cubic CaH₂ (#225), +0.5% biaxial strain in the (001) plane
functional: LDA
atomic volume: 12.5 Å³ per atom
observed: unstrained CaH2 (Pnma): volume 11.98 Å³/atom (diffraction)

beta-Ga2Se3 (Cc), +1% uniaxial strain along [010]
functional: HSE06
calculated E_gap: 2.13 eV
observed: unstrained Ga2Se3 (β, Cc): band gap 1.96 eV (300 K, indirect, electroabsorption)

orthorhombic ordered CrTeBr₀.₅I₀.₅ (#25), spins ferromagnetic
functional: LDA
net spin moment: 1.02 μB/atom

hexagonal La₂PdAs₂ (#194), +2% biaxial strain in the (0001) plane
functional: PBEsol
density of electronic states g(E) within roughly 0.2 eV on either side of the Fermi level: 0.164 states/eV per atom
total energy per atom referenced to zero strain: 10.08 meV per atom
mean in-plane stress σ∥ (positive = tensile): 3.277 GPa